Computed values

AlNi₆Te₂ (space group I4mm, No. 107) / MS-PBEl (remark: doubtful: it includes the strain energy of another functional's geometry) / energy of formation: -0.3 eV/atom
Cr2Ru (space group Fd-3m), at 1.5 GPa / GAM / density of states within about 0.2 eV of the Fermi level: 0.834 states/eV per atom
Ba4O3 (space group R-3m) / DFT (PBEsol) / volume: 25 Å³/atom
BaO₃Zr (space group I4/mcm, No. 140), under +6.75% shear between [100] and [001] / r2SCAN meta-GGA (remark: doubtful) / hole mass (harmonic mean over directions): 1.684 m_e
CuF₆GeRb (space group P312, No. 149) / PET-MAD-S 1.6 (machine-learned potential) / energy of formation: -2.5 eV/atom
BiNiPd₆ (space group P4/mmm, No. 123) / HSE06 hybrid DFT (remark: doubtful: the run may have ended in a false, metastable or unconverged electronic or spin state) / density of states within about 0.2 eV of the Fermi level: 0.405 states/eV per atom / spin polarisation near the Fermi level: -27.30 % / largest spin moment on one atom: 1.578 μB
Ga6NSb5 (space group P3m1) / OFR2 / density of states within about 0.4 eV of the Fermi level: 0.139 states/eV per atom
Mn2CoPd9 (space group P4/mmm) / PET-OMat-S (machine-learned potential) / bulk modulus: 145 GPa
ordered Mg₀.₅Cd₀.₅O (space group P4/mmm, No. 123) / DFT (PBEsol) / energy of formation: -1.8 eV/atom
PbMg2SeTe2 (space group P3m1) / HSE06 hybrid DFT / calculated band gap: 1.8 eV
AgCu₃ (space group Pm-3m, No. 221), lattice parameters set to Pt₃Ag values / N12-SX / calculated band gap: 0.0 eV
AlMg₆Sn (space group P4/mmm, No. 123), +1% isotropic strain within the (100) plane / r2SCAN meta-GGA / density of states within about 0.2 eV of the Fermi level: 0.396 states/eV per atom / energy relative to the unstrained cell: 1.442 meV/atom / mean in-plane stress, positive in tension: 0.965 GPa
Co₂Ge₃Ni₅Si (space group P3m1, No. 156) / TM / density of states within about 0.4 eV of the Fermi level: 0.676 states/eV per atom
GaGdO₃ (space group Cmcm, No. 63) / DFT (PBEsol) / density: 8.287 g/cm³ / mean distance to the nearest neighbour: 2.069 Å / lattice constant a: 3.113 Å / lattice constant b: 9.833 Å / lattice constant c: 7.199 Å / mean distance from the Gd site to its 6 nearest neighbours: 2.373 Å
Al₃CoIr₂ (space group P4/mmm, No. 123) / LDA (VWN) / net moment: 0.0 μB/atom
alpha-F₂Kr, at 1 GPa / HSE06+D3 / lattice constant a: 4.116 Å / lattice constant c: 6.500 Å / density: 3.673 g/cm³ / mean distance to the nearest neighbour: 1.876 Å / shortest distance from F to its first shell of neighbours: 1.876 Å / longest distance from F to its first shell of neighbours: 1.876 Å; vs experiment: F2Kr (I4/mmm) at ambient pressure: a = 4.179, c = 6.489 Å (single crystal, 148 K, single-crystal X-ray diffraction); F2Kr (solid) at ambient pressure: density 3.24 g/cm³
Sn2Pb3Si3 (space group Amm2) / SCAN+rVV10 / volume: 30 Å³/atom
O₂Se (space group P2₁2₁2₁, No. 19) / r2SCAN+D3(BJ) (remark: doubtful) / hole mass (harmonic mean over directions): 4.976 m_e
O₇S₂Zn (space group P-1, No. 2) / AM05 / calculated band gap: 5.0 eV
Ge₂SnTe₄ (space group C2/m, No. 12), -2.4% isotropic strain within the (001) plane / r2SCAN meta-GGA / lattice constant a: 15.57 Å / lattice constant b: 4.008 Å / lattice constant c: 7.413 Å / density: 6.182 g/cm³ / mean distance to the nearest neighbour: 2.880 Å / shortest distance from Te to its first shell of neighbours: 2.807 Å
ordered Zn₀.₆Hg₀.₄Se (space group R3m, No. 160) / Stillinger-Weber (force field) (remark: without LO-TO splitting) / top optical phonon: 326 cm-1
AgCoS2 (space group P63/mmc), on the lattice of AgMnS2 / PBEsol+DMFT / calculated band gap: 0.0 eV
IrS₄Sn (space group P2/m, No. 10) / HSE06+D3(BJ) / density of states within about 0.2 eV of the Fermi level: 0.251 states/eV per atom / shear modulus (Hill average): 46.93 GPa / Young's modulus (Hill average): 117.3 GPa / Poisson's ratio (Hill average): 0.250
BeS₃TeZn₃ (space group Amm2, No. 38) / r2SCAN meta-GGA / mean electron mass: 0.23 m_e